Simulation summary

| crystal | symmetry | system | functional | remark | top zone-centre optical mode [cm⁻¹] | expt. |
|---|---|---|---|---|---|---|
| Nb8Ni3Ru | C2/m | -3% biaxial strain in the (001) plane, other dimensions held | PET-OMAD-S (machine-learned potential) | without LO-TO splitting | 277 | - |
| Sc2PBi | #194 | +1.5% (11-20) biaxial strain, out-of-plane dimension fixed | PET-OMAD-S (machine-learned potential) | without LO-TO splitting | 322 | - |
| Cs2ThBr5I | #107 | +1.6% strain along the [100] axis, no transverse cell relaxation | PET-MAD-S 1.6 (machine-learned potential) | without LO-TO splitting | 179 | - |
| BTeF | #160 | - | PET-MAD-S 1.6+D3(BJ) (machine-learned potential) | without LO-TO splitting | 1157 | - |
| La2AlCd | #123 | constrained to the La2InCd lattice | DFT-PBEsol | without LO-TO splitting | 186 | - |
| ScZn5 | #216 | - | DFT-HSE06 | without LO-TO splitting | 276 | - |
| Sr2CdBr6 | #162 | under 1.5 GPa pressure | r²SCAN+D3(BJ) | without LO-TO splitting | 169 | - |
| Ga3AlAs2Sb2 | #25 | (100) plane strained biaxially by +0.8% | DFT-r2SCAN | without LO-TO splitting | 352 | - |
| Na3H2At | #139 | +2% (001) biaxial strain, out-of-plane dimension fixed | DFT-r2SCAN | without LO-TO splitting | 771 | - |
| LiLuOS | #129 | - | PET-MAD-S 1.6+D3(BJ) (machine-learned potential) | without LO-TO splitting | 598 | - |
| LaTi2Mn3 | P4/mmm | - | DFT-PBEsol | without LO-TO splitting | 245 | - |
| MgBe2ZnS4 | #111 | - | SevenNet-0 (machine-learned potential) | without LO-TO splitting | 526 | - |
| SnBr2 | #12 | under uniaxial strain of +1.5% in the [100] direction | rVV10 | without LO-TO splitting | 152 | - |
| ZnLi3 | #221 | - | DFT (LDA) | without LO-TO splitting | 426 | - |
| CsMg4PAs2 | #123 | (100) plane strained biaxially by -2% | MACE-MPA-0 (machine-learned potential) | without LO-TO splitting | 289 | - |
| MgCd2S3 | #156 | (0001) plane strained biaxially by +1.2% | DFT-PBEsol | without LO-TO splitting | 350 | - |
| B1 InSe | - | under uniaxial strain of +2% in the [001] direction | DFT-HSE06 | without LO-TO splitting | 99 | unstrained InSe (γ (3R), R3m): highest zone-centre phonon = 225 cm⁻¹ (single crystal, A1 nonpolar mode, Raman scattering) |
| ZrTeHBr | #160 | constrained to the ZrTeHI lattice | SevenNet-0+D3(BJ) (machine-learned potential) | without LO-TO splitting | 1034 | - |
| Sr2FeTaO6 | #225 | - | DFT-HSE06 | not the ground state; without LO-TO splitting | 879 | - |
| La2Ru2GeSi | #99 | - | PET-MAD-S 1.6 (machine-learned potential) | without LO-TO splitting | 300 | - |
| InB4NAs4 | #160 | +2.4% (10-10) biaxial strain, out-of-plane dimension fixed | DFT-r2SCAN | without LO-TO splitting | 895 | - |
| TiW2Ga | #123 | - | DFT-PBEsol | without LO-TO splitting | 316 | - |
| FeAsTe | #14 | under uniaxial strain of -3% in the [010] direction | N12 | without LO-TO splitting | 359 | - |
| Cs2HgGeCl6 | #225 | - | DFT-HSE06 | without LO-TO splitting | 243 | - |
| tetradymite-type Bi2Te2Se | R-3m | +3.6% shear strain between [11-20] and [1-100] | r²SCAN+D3(BJ) | without LO-TO splitting | 155 | unstrained Bi2Te2Se (R-3m): highest zone-centre phonon = 154.7 cm⁻¹ (4 K, Raman scattering) |
| Hf2MoN | #71 | - | SevenNet-l3i5 (machine-learned potential) | without LO-TO splitting | 574 | - |
| Ti6Ga2C | #123 | - | DFT-HSE06 | without LO-TO splitting | 722 | - |
| Mn2CoZn | P4mm | - | DFT-r2SCAN | without LO-TO splitting | 255 | - |
| Sr2Ca2Bi2S | I4/mmm | - | PET-MAD-S 1.6 (machine-learned potential) | without LO-TO splitting | 380 | - |
| Mg3BN3 | #123 | (001) plane strained biaxially by +3% | DFT-r2SCAN | without LO-TO splitting | 1757 | - |
| YHg2 | #191 | - | DFT-HSE06 | without LO-TO splitting | 135 | - |
| KH3N3C3O3Cl | #160 | - | DFT-PBEsol | doubtful: it relaxed to a cell whose proportions differ from the given one's by over 8%; without LO-TO splitting | 3134 | - |